According to DFT-r2SCAN, Cu4In3GaO8 [P2/m] has a theoretical band-gap energy of 0.69 eV.

According to DFT-r2SCAN, In3Ga2P2As3 [R3m] ((0001) in-plane biaxial strain of +0.5%) has a theoretical band-gap energy of 0.27 eV.

According to HSE06@PBE, Hf3Zr2Se10 [P-3m1] has a theoretical band-gap energy of 0.96 eV.

According to HSE06@PBE, InAl3As4 [P-4m2] has a theoretical band-gap energy of 1.74 eV.

According to DFT-r2SCAN, Sc2InAl3N6 [Cm] ((001) in-plane biaxial strain of -1.5%) has a theoretical band-gap energy of 2.20 eV.

At the DFT-r2SCAN level, W3ReSe8 [P-6m2] (external pressure of 3 GPa) shows a theoretical band-gap energy of 0.00 eV.

According to WC, Rh (metallic rhodium) [Fm-3m] (external pressure of 5 GPa) has a theoretical band-gap energy of 0.00 eV. As measured, Rh (Fm-3m) at ambient pressure has a band gap of 0 eV (a metal, no gap).

At the HSE06@PBE level, WMo3O8 [P-6m2] shows a theoretical band-gap energy of 1.27 eV.

According to DFT-r2SCAN, Pt (platinum) [Im-3m] has a theoretical band-gap energy of 0.00 eV. When Pt (Fm-3m) is measured, the band gap is 0 eV (a metal, no gap).

At the DFT (LDA) level, In2PAs [Pmn21] (remark: doubtful: the gap is so narrow that the bands may be crossed or inverted) shows a theoretical band-gap energy of 0.08 eV.

According to HSE06@PBE, PbTeO3 (lead(II) tellurite) [P21/m] ([010] axis strained uniaxially by -1%) has a theoretical band-gap energy of 3.44 eV.

At the HSE06@PBE level, rhombohedral molybdenum(IV) sulfide ([11-20] axis strained uniaxially by +3.6%) shows a theoretical band-gap energy of 1.19 eV.